DFT results

Compound	Symmetry	Case	Theory	Remark	Calculated band gap [eV]	experimental value
Li1 O1 Sb1 Te1	R3m	-	HSE06@PBE	-	1.0	-
Hf2S3Se	Imm2	-	r2SCAN+D3(BJ)	-	0.4	-
O3 Sn1 Zn1	R32	-	DFT-PBE	-	1.1	O3 Sn1 Zn1 (phase not stated): band gap 3.5 eV (1e+20 carriers per cm³)
BaSrH4	P4/mmm	-	DFT-PBE	-	0.8	-
O3-type NaCrS₂	-	-1% biaxial strain in the (0001) plane	B3LYP	-	2.8	-
ZrO2	P42/nmc	-	AM05	-	4.0	band gap 5.8 eV (tetragonal)
Cl6 Cs2 Pd1	Fm3̄m	-	HSE06@PBE	-	2.7	-
Cs₂AgSbCl₆ double perovskite	-	-1% biaxial strain in the (110) plane	HSE06@PBE	-	2.1	-
ordered Sn₁.₅Ge₀.₅SiN₄	Pm	-	DFT (LDA)	-	1.5	-
Hf1 Pt3 S8	C2/m	-	hybrid DFT (HSE06)	-	1.4	-
ordered PbS₀.₇₅Se₀.₂₅	R3̄m	-	PBE0	-	1.5	-
GeSi4	C2/m	-	HSE06@PBE	-	1.1	Si0.8Ge0.2 (alloy, amorphous): optical gap 1.62 eV (film, hydrogenated (a-Si1-xGex:H), glow discharge)
C2 Ta1 Ti1 V1 W1	Pm	-	optB88-vdW	-	0.0	-
ZnIn2S4	P63mc	-3% uniaxial strain along [1-100], other dimensions held	DFT (LDA)	doubtful: the gap is so narrow that the bands may be crossed or inverted	0.1	unstrained ZnIn2S4 (hexagonal, P63mc): band gap 2.5 eV (powder, 300 K, UV-Vis diffuse reflectance)
ordered SnS₁.₅Se₀.₅	P3m1	-0.5% biaxial strain in the (0001) plane	r2SCAN+D3(BJ)	-	0.9	-
Ta5AlSiC3	R3m	-	DFT (r2SCAN)	-	0.0	-
cubic perovskite SrTiO₃	-	started as Pmmm	PBE0	-	4.2	band gap 3.2 eV (powder, photoelectrochemical photocurrent spectrum)
Ba2 O12 Ti3 Zr2	R3̄	-	DFT-PBEsol	-	2.9	-
Ca1 Cl4 Mg1	-	two-dimensional (2D) nanosheet	AM05	-	5.4	-
Mg2 O4 Si1	C2/m	at 7.5 GPa	DFT (r2SCAN)	-	5.8	Mg2 O4 Si1 (forsterite, Pnma) at ambient pressure: band gap 8.4 eV (single crystal)
BeSc2P2Te	P-6m2	-	GW (G0W0@PBE)	-	1.3	-
Co3 Ir1 Si8	C2/m	-	DFT (r2SCAN)	-	0.0	-
Ag1 Au3 O2	R3̄m	+1.5% biaxial strain in the (0001) plane, other dimensions held	HSE06@PBE	-	1.7	-
LuScTa2O8	P2	-0.75% biaxial strain in the (001) plane	DFT-PBE	-	4.2	-